Q: What does PBEsol give for Mo3Ta (Pm-3n, cubic)?
A: The volume is 16.2 Å³ per atom.

Task: estimate the PBE+D3(BJ) result for Pt2SSe3 (P2/m, monoclinic) (-3% uniaxial deformation along [010]).
Answer: longest distance from S to its first shell of neighbours 2.418 Å and mean transverse strain 1.315 %

Q: What does PBE+rVV10L give for trigonal Te (P3_121, trigonal) (at 1.5 GPa) (remark: without LO-TO splitting)?
A: The highest zone-center phonon frequency is 126 cm⁻¹.
In experiments on Te (P3221) at ambient pressure, the highest zone-centre phonon is 141 cm⁻¹ (Raman at room temperature).

Task: estimate the PBEsol result for α-Ta.
Answer: density of states within about 0.2 eV of the Fermi level 1.355 states/eV per atom and mean Fermi velocity 5.899 10⁵ m/s

Task: estimate the PBE result for NbOS (Cmmm, orthorhombic) (at 9 GPa).
Answer: volume 14.9 Å³ per atom

Task: estimate the LDA result for SnS2 (Pa-3, cubic).
Answer: volume 20.4 Å³ per atom

Task: estimate the LDA result for SnSi2Ge3 (Imm2, orthorhombic) (uniaxially strained by -3% along [010], zero transverse strain).
Answer: mean distance to the nearest neighbour 2.383 Å, shortest distance from Si to its first shell of neighbours 2.344 Å and longest distance from Si to its first shell of neighbours 2.395 Å

Q: What does PBE give for MoWP2Cl2 (P-6m2, hexagonal) (at 3 GPa)?
A: The density of states within about 0.2 eV of the Fermi level is 0.663 states/eV per atom.

Q: What does AM05 give for NiCoO2 (P2/m, monoclinic) (ε_biax = +2.4% in the (100) plane, all other strains zero) (remark: doubtful)?
A: The density of states within about 0.4 eV of the Fermi level is 1.088 states/eV per atom.

Task: estimate the LDA result for HfVSSe3 (P3m1, trigonal) (spin polarization neglected).
Answer: density of states within about 0.4 eV of the Fermi level 0.520 states/eV per atom

Q: What does SCAN give for an atomically thin sheet of PtHfS2Se2?
A: The hole mass (harmonic mean over directions) is 0.344 m_e.

Task: estimate the PET-OMat-S (machine-learned potential) result for CdY4As4S (R3m, rhombohedral) (-1% uniaxial deformation along [0001]).
Answer: volume 32.6 Å³ per atom

Task: estimate the BLYP result for Ti2ThO6 (C2/c, monoclinic).
Answer: hole mass (harmonic mean over directions) 2.456 m_e

Q: What does GW (G₀W₀@PBE) give for zinc-blende InP (F-43m) (-1.5% uniaxial strain along [110])?
A: The computed smallest direct gap is 1.237 eV.
As measured, unstrained InP (F-43m) has a band gap of 1.34 eV (298 K).

Q: What does PET-MAD-S 1.6 (machine-learned potential) give for ψ-In2Au3 ((0001)-plane biaxial strain: +2.4%)?
A: The energy relative to the unstrained cell is 9.039 meV/atom and the mean in-plane stress, positive in tension is 2.827 GPa.

Q: What does r2SCAN+D3(BJ) give for CuTe (Fm-3m, cubic)?
A: The formation energy is 0.01 eV per atom.
Measurements on CuTe (Pmmn) find a formation enthalpy of -23.5 kJ/mol (give or take 0.016, at 298 K, from the electromotive force of cells).

Task: estimate the PBE result for WNbSi4 (Amm2, orthorhombic) ((010)-plane biaxial strain: +2.4%).
Answer: volume 14.8 Å³ per atom

Q: What does revPBE+D3(BJ) give for Ga4InP5 (I-4m2, tetragonal) (in the unit cell of InGa4As5)?
A: The mean electron effective mass is 0.05 electron masses.

Q: What does TPSS give for SiC3 (P-4m2, tetragonal) ((001)-plane biaxial strain: +3%)?
A: The volume is 8.4 Å³ per atom.

Task: estimate the PET-OMat-S (machine-learned potential) result for CrMo7N8 (Cm, monoclinic) ((001)-plane biaxial strain: -0.5%).
Answer: energy relative to the unstrained cell 0.692 meV/atom and mean in-plane stress, positive in tension -2.294 GPa

Task: estimate the vdW-DF-cx result for gamma-GaSe (R3m, rhombohedral).
Answer: volume 25.2 Å³ per atom
When GaSe (P63/mmc) is measured, the volume is 24.24 Å³/atom (diffraction).

Task: estimate the LDA result for an atomically thin sheet of GeSb2S4 (remark: doubtful).
Answer: ionization potential 5.89 eV

Task: estimate the LDA result for an atomically thin sheet of Ge2SSe (uniaxial strain ε_yy = +2%, y in-plane and ⊥ shortest lattice vector).
Answer: computed band gap 0.89 eV

Task: estimate the r²SCAN result for ReCs2Cl6 (Fm-3m, cubic).
Answer: Poisson's ratio (Hill average) 0.269, longitudinal speed of sound in a polycrystal 2.338 km/s, transverse speed of sound in a polycrystal 1.315 km/s and elastic Debye temperature 138.9 K